Calculations on NaAlH₂ (Cmcm, orthorhombic) with DFT-HSE06 yield a density ρ of 1.371 g cm⁻³, a mean nearest-neighbor separation of 1.849 Å, a unit-cell parameter a of 4.946 Å, a b lattice parameter of 11.38 Å, a unit-cell parameter c of 4.473 Å and a mean bond length between the Na site and its 6 nearest neighbours of 2.505 Å. Calculations on tellurium (P3₁21, trigonal) (-0.5% uniaxial strain along [0001]) with PBEsol+D3(BJ) (remark: doubtful: it relaxed to a cell whose proportions differ from the given one's by over 8%; without LO-TO splitting) yield an ω_max(Γ) of 128 cm^-1. In the lab, unstrained Te (P3121) shows a highest zone-centre phonon of 141.2 cm⁻¹ (powder, Raman). Calculations on Mg3ZnO4 (Pmm2) (at 12 GPa) with mBJ yield a calculated E_g (direct) of 5.122 eV. With MACE-MPA-0 (machine-learned potential), we obtain for Ti₂PdAg (Fm3̄m, cubic) (on the lattice of Sc2PdAg) (remark: without LO-TO splitting) an ω_max(Γ) of 152 cm^-1. With DFT-PBEsol, we obtain for Ta3NbW2Ru2 (Pmm2) a bulk modulus B_0 of 266 GPa. With DFT-PBEsol, we obtain for BaGa (Imma) a density ρ of 5.773 g cm⁻³, a mean nearest-neighbor separation of 2.943 Å, a unit-cell parameter a of 4.189 Å, a b lattice parameter of 5.600 Å, a unit-cell parameter c of 10.16 Å and a mean bond length between the Ga site and its 2 nearest neighbours of 2.521 Å. With HSEsol, we obtain for CsLaTe₂ (R3̄m, rhombohedral) a calculated E_g (direct) of 2.668 eV. Calculations on Na₂Li₂Zn₂SeS₃ (Cm, monoclinic) with DFT-PBEsol yield a bulk modulus B_0 of 41 GPa. Calculations on Ni3Zn (Pm-3m) (on the lattice of Ni3Al) with DFT (LDA) yield a density of states within about 0.2 eV of the Fermi energy of 1.174 states/eV per atom, an avg. Fermi velocity v_F of 2.259 10⁵ m/s, a spin polarisation of the electronic states near the Fermi level of -31.52 % and a maximum local spin moment of 0.401 μB. With LAK, we obtain for alpha-Sn (Fd-3m) (+1% biaxial strain in the (110) plane) a calculated E_g of 0.00 eV. Experiment gives unstrained Sn (Fd-3m) a band gap of 0 eV (at an unstated temperature). Calculations on Al₄BP₅ (R3m, rhombohedral) with SevenNet-0 (machine-learned potential) yield a heat of formation of -0.45 eV per atom. With SCAN, we obtain for BaIn₂S₂Se₂ (Cccm, orthorhombic) a calculated E_g (direct) of 2.467 eV. Calculations on Sc₂IrCu (Fm3̄m, cubic) (+2.4% biaxial strain in the (110) plane) with DFT-HSE06 yield a density of states within about 0.2 eV of the Fermi energy of 0.450 states/eV per atom, an avg. Fermi velocity v_F of 5.590 10⁵ m/s, an E_strained − E_unstrained of 10.97 meV/atom and an average in-plane stress (tensile positive) of 4.131 GPa. Calculations on Ga3AlAs4 (P3m1) with DFT-r2SCAN yield a lowest Γ-point phonon frequency excluding acoustic modes (imaginary reported as negative) of 52.24 cm^-1. With DFT-PBEsol, we obtain for Be₂Cd₂HgS₅ (R3m, rhombohedral) an elastic stiffness coefficient c13 of 50.94 GPa, an elastic stiffness coefficient c33 of 157.4 GPa, an elastic stiffness coefficient c44 of 19.22 GPa, a VRH Poisson's ratio of 0.350, a polycrystalline longitudinal elastic wave velocity v_l of 4.430 km s⁻¹ and a v_t (polycrystal) of 2.127 km s⁻¹. With DFT-r2SCAN, we obtain for davemaoite (calcium metasilicate) (Pm3̄m, cubic) (remark: without LO-TO splitting) an ω_max(Γ) of 739 cm^-1.